{"formula": "CsBrCl2", "sg": "Pnma, #62", "xc": "r²SCAN+rVV10", "volume [Å³/atom]": 33.8}
{"formula": "PtNaH2", "sg": "P4/mmm, #123", "xc": "r²SCAN", "volume [Å³/atom]": 11.1}
{"formula": "Ta2W", "sg": "I4/mmm", "xc": "r²SCAN", "volume [Å³/atom]": 17.2}
{"formula": "kesterite-type ZnCu2GeSe4", "xc": "r²SCAN", "volume [Å³/atom]": 21.8, "expt.": "ZnCu2GeSe4 (I-42m): volume = 21.73 Å³/atom (diffraction)"}
{"formula": "SrGeSeS", "sg": "P2_1, #4", "xc": "r²SCAN+rVV10", "volume [Å³/atom]": 25.4}
{"formula": "LaGeSb", "sg": "Cmcm, #63", "xc": "r²SCAN+rVV10", "volume [Å³/atom]": 27.0}
{"formula": "Cu2Mg2Ca3As4", "sg": "P-3m1, #164", "xc": "r²SCAN+rVV10", "volume [Å³/atom]": 21.0}
{"formula": "Al2GaNb", "sg": "I4/mmm, #139", "xc": "r²SCAN", "volume [Å³/atom]": 15.8}
{"formula": "NaH2Se(SeH)", "sg": "P21", "xc": "rev-vdW-DF2", "volume [Å³/atom]": 18.9}
{"formula": "Tl3Mg", "sg": "Imm2, #44", "xc": "r²SCAN", "volume [Å³/atom]": 27.4}
{"formula": "CuIrLa6", "sg": "Amm2, #38", "xc": "r²SCAN", "volume [Å³/atom]": 31.6}
{"formula": "HgSr2", "sg": "I4/mmm, #139", "xc": "r²SCAN", "volume [Å³/atom]": 38.9}
{"formula": "ZrSc3N4", "sg": "Pm-3m, #221", "xc": "r²SCAN", "volume [Å³/atom]": 11.5}
{"formula": "GePH", "sg": "P3m1, #156", "xc": "r²SCAN+rVV10", "volume [Å³/atom]": 18.6}
{"formula": "Lu2CI2", "sg": "R-3m, #166", "xc": "r²SCAN+D4", "volume [Å³/atom]": 25.6}
{"formula": "Mg4LiSb3", "sg": "P-31m, #162", "xc": "r²SCAN+rVV10", "volume [Å³/atom]": 24.6}
{"formula": "BaSbH", "sg": "P2_1/m, #11", "xc": "r²SCAN", "volume [Å³/atom]": 30.2}
{"formula": "Tl4Sn3O8", "sg": "P-3m1", "xc": "r²SCAN", "volume [Å³/atom]": 21.0}
{"formula": "AuTlPb", "sg": "F-43m", "xc": "GGA-PBEsol", "volume [Å³/atom]": 26.8}
{"formula": "PbHgTh", "sg": "P4/nmm, #129", "xc": "GGA-PBEsol", "volume [Å³/atom]": 28.0}
{"formula": "Cu2Ba2K3", "sg": "P-6m2, #187", "xc": "GGA-PBEsol", "volume [Å³/atom]": 47.9}
{"formula": "V2Ta2PbO11", "sg": "Cm, #8", "xc": "r²SCAN", "volume [Å³/atom]": 15.0}
{"formula": "Al11GaO17", "sg": "P6_3/mmc, #194", "xc": "r²SCAN+rVV10", "volume [Å³/atom]": 10.6}
{"formula": "Sr2Mg14Ga3", "sg": "R-3m", "xc": "GGA-PBEsol", "volume [Å³/atom]": 23.3}
{"formula": "PtCaB", "sg": "P-6m2, #187", "xc": "r²SCAN", "volume [Å³/atom]": 17.3}
{"formula": "CeCoSi2", "sg": "Cmcm", "xc": "GGA-PBE", "volume [Å³/atom]": 16.8}
{"formula": "Au3Rb2Sb", "sg": "R3m, #160", "xc": "GGA-PBE", "volume [Å³/atom]": 35.0}
{"formula": "Zn2AuLi", "sg": "Fm-3m, #225", "xc": "BEEF-vdW", "volume [Å³/atom]": 15.6}
{"formula": "SrInN", "sg": "P4/nmm", "xc": "r²SCAN+rVV10", "volume [Å³/atom]": 20.5}
{"formula": "K3OBr", "sg": "Pm-3m", "xc": "r²SCAN+rVV10", "volume [Å³/atom]": 27.3}
{"formula": "BaPb(CO3)2", "sg": "Pm", "xc": "r²SCAN", "volume [Å³/atom]": 14.9}
{"formula": "Bi5Hg2Li3Na2", "sg": "I4mm, #107", "xc": "r²SCAN+rVV10", "volume [Å³/atom]": 25.3}